- NiTa [P4/mmm]: r2SCAN meta-GGA (remark: without LO-TO splitting) maximum zone-center phonon frequency (no LO-TO splitting) 226 cm-1
- BaLiSi [P63/mmc]: DFT-LDA calculated VBM–CBM gap 0.0 eV
- Ge2NiPdSi2 [R-3m], using the CoNiGe2Si2 cell parameters: r2SCAN meta-GGA DOS within ~0.2 eV of EF 0.300 states/eV per atom
- Al3InS6 [Cm]: HSE06 hybrid DFT density 2.499 g/cm³, mean nearest-neighbour (NN) spacing 2.254 Å, cell length a 12.60 Å, b-axis length 6.771 Å, lattice parameter c 7.017 Å, conventional unit-cell parameter β 120.5 °
- Ag3Sc2 [I4/mmm], under 5 GPa: DFT (PBEsol) DOS within ~0.2 eV of EF 0.654 states/eV per atom
- MgIn2Te4 (magnesium indium telluride) [P-42m]: LMBJ calculated VBM–CBM gap 1.5 eV
- AuMg4Rh [P4/mmm]: r2SCAN meta-GGA DOS within ~0.2 eV of EF 0.244 states/eV per atom
- 2H-tungsten disulfide, under 1.5 GPa: DFT-LDA volume 17 Å³ per atom; vs experiment: WS2 (P63/mmc) at ambient pressure: volume = 17.68 Å³/atom (diffraction)
- Al3AsInN3 [Pm]: AM05 DOS within ~0.2 eV of EF 0.067 states/eV per atom
- AuInLiY [F-43m]: DFT (PBEsol) volume 19 Å³ per atom
- GeSiTa2Zr2 [Imma], +2% equibiaxial strain in (001), other strain components zero: r2SCAN meta-GGA DOS within ~0.4 eV of EF 0.429 states/eV per atom, strain-induced change in total energy 17.76 meV/atom, mean biaxial stress (tension positive) 7.338 GPa
- PdPtRhY [Pmmm]: r2SCAN+SOC DOS within ~0.2 eV of EF 1.029 states/eV per atom, average electron speed at the Fermi level 3.341 10⁵ m/s
- F4Se3TeY4 [Cm]: r2SCAN meta-GGA density 5.003 g/cm³, mean nearest-neighbour (NN) spacing 2.609 Å, cell length a 18.49 Å, b-axis length 4.081 Å, lattice parameter c 7.066 Å, conventional unit-cell parameter β 97.58 °
- As2Cu2Zr [P-3m1]: r2SCAN meta-GGA formation enthalpy -0.6 eV per atom
- BaSrAsI [R3m], +1.6% biaxial strain in the (11-20) plane: DFT (PBEsol) lowest optical-branch frequency at the BZ center (negative for an imaginary mode) 49.13 cm-1
- As3In5P2 [Cm]: DFT-LDA (remark: doubtful: it includes the strain energy of another functional's geometry) formation enthalpy -0.2 eV per atom